{"formula": "In", "sg": "P63/mmc", "xc": "DFT-PBEsol", "volume [Å³/atom]": 26, "experimental value": "In (I4/mmm): volume = 26.02 Å³/atom (diffraction)"}
{"formula": "Cs2IBr", "sg": "No. 139", "case": "Se_Br, doped at 1 in 8, biaxially strained by -0.8% in the (001) plane", "xc": "PBE+D3", "remark": "doubtful: it includes the strain energy of another functional's geometry", "substitution energy E_sub [eV]": 3.3}
{"formula": "cadmium silicon arsenide (CdSiAs2)", "sg": "No. 160", "case": "neutral Vac_Si, cell size N_atoms = 28", "xc": "DFT-PBEsol", "density of states N(E) averaged over approximately E_F ± 0.4 eV [states/eV per atom]": 0.269}
{"formula": "MnFeP2Te6", "sg": "R3", "case": "sheet, 2 layers", "xc": "r2SCAN+rVV10", "remark": "doubtful: it includes the strain energy of another functional's geometry", "cleaving energy [J/m2]": 0.1}
{"formula": "AlGa2N3(010)", "sg": "No. 71", "case": "8.3 Å thick film", "xc": "DFT (LDA)", "EA [eV]": 4.0}
{"formula": "Ge4Te3Se", "case": "two-dimensional crystal", "xc": "DFT-PBE", "computed band gap [eV]": 0.9}
{"formula": "rhombohedral BiFeO3", "sg": "R3c", "case": "neutral Bi-on-Fe antisite, 30-atom cell", "xc": "DFT-PBE", "M_tot per cell [Bohr magnetons]": 5, "maximum local spin moment [Bohr magnetons]": 3.556}
{"formula": "AlScN2(11-20)", "sg": "No. 166", "case": "9.2 Å thick film", "xc": "SCAN", "computed band gap [eV]": 1.3}
{"formula": "NbTaK2O6", "sg": "No. 99", "case": "W_Ta, sublattice concentration 1/4", "xc": "DFT-PBE", "a-axis lattice constant [Å]": 4.018, "cell length c [Å]": 8.051, "⟨d_NN⟩ (dopant site, 6-fold coordination) [Å]": 1.961, "relative change in volume per atom [%]": -1.739}
{"formula": "ZrSiC2", "sg": "R3m", "case": "(11-20) surface, 9.9 Å film", "xc": "DFT-PBE", "nearest-neighbor distance averaged over all atoms [Å]": 1.945, "slab thickness between the outermost nuclei [Å]": 8.705, "minimum nearest-neighbour distance [Å]": 1.826}
{"formula": "Ga2Li2SiGe", "sg": "No. 115", "case": "neutral Ge_Ga, cell size N_atoms = 24", "xc": "DFT (r2SCAN)", "density of states N(E) averaged over approximately E_F ± 0.4 eV [states/eV per atom]": 0.167}
{"formula": "anti-Ruddlesden–Popper Bi2Ca4O", "xc": "RPBE", "computed band gap [eV]": 0.9}
{"formula": "TaMo", "sg": "Cmmm", "case": "(100) surface, 8.0 Å film", "xc": "DFT-PBEsol", "surface energy [J/m2]": 3.5}
{"formula": "SnMg2SiN4", "sg": "No. 82", "xc": "PET-OMat-S (machine-learned potential)", "compression modulus [GPa]": 141}
{"formula": "Na6SnWO8", "sg": "P2", "case": "neutral Sn-on-Na antisite (site 1 of 6), 32-atom cell", "xc": "DFT-PBEsol", "mean outward relaxation of the nearest neighbours around the defect [Å]": -0.049, "maximum change in position of a host atom [Å]": 0.184}
{"formula": "CsCu2I3", "sg": "Cmcm", "case": "neutral I vacancy (4-fold site), 24-atom cell", "xc": "DFT-PBE", "mean outward relaxation of the nearest neighbours around the defect [Å]": -0.173, "maximum change in position of a host atom [Å]": 0.497}